Simulation summary

* NiSi2 (space group Fm-3m): MACE-MPA-0 (machine-learned potential) bulk modulus 164 GPa
* LiBiCl6 (space group R-3): PBE0@PBE calculated smallest direct gap 2.449 eV
* Pb2ZrSnO6 (space group Pmm2, orthorhombic): HSE06@PBE calculated smallest direct gap 3.426 eV
* SrCoOS (space group Pmmm, orthorhombic): GGA-PBE longest distance from S to its first shell of neighbours 2.278 Å
* Pt3NiAl4 (space group R3, rhombohedral): GGA-PBE (remark: doubtful) density of states within about 0.2 eV of the Fermi level 0.186 states/eV per atom
* zincblende beryllium oxide: GW (G0W0@PBE) calculated smallest direct gap 10.18 eV [lab value: BeO (wurtzite, P63mc): band gap 10.6 eV]
* LiCl (space group P63mc): PET-OMAD-S (machine-learned potential) volume 20.1 Å³/atom [lab value: LiCl (Fm-3m): volume 17.00 Å³/atom (diffraction)]
* Ca2CdCrO5 (space group Cc, monoclinic): r²SCAN magnetic moment 0.23 μB/atom
* Co3PtSi4 (space group R3, rhombohedral): GFN1-xTB (tight binding) volume 12.6 Å³/atom
* La2HfN2Te2 (space group P-6m2, hexagonal): LDA density of states within about 0.2 eV of the Fermi level 0.488 states/eV per atom
* MgGeN2 (space group P3m1), -0.8% biaxial strain in the (0001) plane: GGA-PBEsol strain normal to the (0001) plane 0.383 %
* ordered W0.5Mo0.5S2 (space group P-6m2, hexagonal), at 4 GPa: GW (G0W0@PBE) calculated band gap 1.15 eV [lab value: W0.5Mo0.5S2 (alloy, P63/mmc) at ambient pressure: band gap 1.4 eV (photoluminescence at ambient conditions)]
* HgZnS2 (space group P63mc), +0.8% uniaxial strain along [11-20]: MACE-MPA-0+D3(BJ) (machine-learned potential) lowest optical phonon at the zone centre (negative if imaginary) 26.60 cm⁻¹
* Cd3Se2Te (space group P3m1): LDA (remark: without LO-TO splitting) highest zone-center phonon 197 cm-1
* beta′-TiNi2Al: GGA-PBE bulk modulus 165 GPa
* Sr2LuMn3O7 (space group Pmmm, orthorhombic): PBE+U largest spin moment on one atom 4.250 μB
* ordered Cd0.5Zn0.5Cl2, 2D sheet, +3% biaxial strain in its plane: r²SCAN electron affinity 3.91 eV
* Si3Ge3N8 (space group Pm), +1% biaxial strain in the (001) plane: GGA-PBE volume 11.8 Å³/atom
* HfSi3C2Ge2 (space group Pm): PET-OMat-S (machine-learned potential) volume 15.2 Å³/atom
* MgZnAl4O8 (space group F-43m, cubic), +3.6% biaxial strain in the (001) plane: GGA-PBEsol volume 9.8 Å³/atom
* GeSi9 (space group R3m), +2% uniaxial strain along [1-100]: GFN1-xTB (tight binding) calculated band gap 0.31 eV
* GaVC2 (space group P3m1, trigonal), +3.6% biaxial strain in the (0001) plane, other dimensions held: GGA-PBEsol (remark: doubtful) shortest distance from Ga to its first shell of neighbours 2.057 Å, longest distance from Ga to its first shell of neighbours 2.136 Å
* LiCuF2 (space group P4/mmm, tetragonal): GGA-PBE lowest optical phonon at the zone centre (negative if imaginary) -165.9 cm⁻¹
* ordered Hf0.75Zr0.25O2 (space group Cmmm, orthorhombic), at 5 GPa: GGA-PBEsol calculated smallest direct gap 3.506 eV